| compound | symmetry | case | method | result | experiment |
|---|---|---|---|---|---|
| Fe2O3 | Imma | - | r²SCAN+U | volume 11.0 Å³ per atom | Fe2O3 (R-3c): volume = 10.04 Å³/atom (diffraction) |
| Hf2MnCo4Sn | Fd-3m | - | r2SCAN | net moment 0.88 μB per atom | - |
| TcMnI₆ | R3, no. 146 | double counting: following, kelvin: 600 | PBEsol+DMFT at 600 K | magnetic ions' share of the states at the poorer edge of that gap 27 % | - |
| VK₂F₆ | C2/m, no. 12 | - | r²SCAN+U | density 3.17 g/cm³; energy above competing phases -83 meV/atom | - |
| ZrWI7 | Cm | - | r²SCAN+rVV10 | energy of formation -0.61 eV per atom | - |
| Cr₃F₇ | P1̄, no. 2 | - | r²SCAN+U | largest atomic moment 2.90 μB; magnetisation 0.00 T; lead of parallel spins over the best other order -75 meV per magnetic atom | - |
| Sn₂Ni₄La | I4/mcm, no. 140 | - | PBE | energy of formation -0.42 eV per atom | - |
| double perovskite RuCoY₂O₆ | - | - | r²SCAN+U | computed least direct gap 0.55 eV | - |
| ThZrN2 | R-3m | - | r2SCAN | density 10.18 g/cm³; cohesive energy 7.10 eV/atom; states at Fermi level 0.31 per eV per atom | - |
| Cr₄Li₃O₈ | R3̄m, no. 166 | - | r²SCAN+U | net moment 0.00 μB per atom | - |
| TlOsSc₂ | P4/mmm, no. 123 | - | r2SCAN | energy of formation -0.49 eV per atom | - |
| Li3Mn2OsO6 | C2/m | - | r2SCAN | density 5.99 g/cm³; energy above competing phases 189 meV/atom; cohesive energy 4.85 eV/atom; states at Fermi level 0.04 per eV per atom | - |
| Cs2TiTe3 | Cmcm | - | PBE | energy of formation -0.96 eV per atom | - |
| NaOH | P6₃/m, no. 176 | - | PBE | volume 14.9 Å³ per atom | NaOH (P21/m): volume = 10.98 Å³/atom (diffraction) |
| AlCsTe₂ | I4̄2d, no. 122 | - | HSEsol | computed band gap 3.03 eV | - |
| Li₂Na | P6₃/mmc, no. 194 | - | r2SCAN | energy of formation 0.04 eV per atom | - |
| ZrAg₂Se₃ | C2/m, no. 12 | - | HSE06 | computed band gap 1.11 eV | - |
| Be₂TiSi₂ | P4/mmm, no. 123 | - | r2SCAN | bulk modulus 123 GPa | - |
| Ta₂LaSi₂C | P4/mmm, no. 123 | - | r2SCAN | energy of formation -0.66 eV per atom | - |
| MnY₂S₄ | Cmc2₁, no. 36 | - | PBE | volume 21.5 Å³ per atom | - |
| Sr2ZnWO6 | P21/c | - | HSE06 | computed least direct gap 4.77 eV | - |
| Na2CdZnSb2 | Pmn21 | - | PBE | density 4.95 g/cm³; energy above competing phases 14 meV/atom; cohesive energy 1.88 eV/atom; states at Fermi level 0.015 per eV per atom | - |
| Ti6FeSb2 | Fm-3m | - | PBE | volume 17.8 Å³ per atom | - |
| Cs3Ag3Bi2 | R-3m | - | an optimally tuned hybrid with spin-orbit coupling | computed band gap 1.60 eV | - |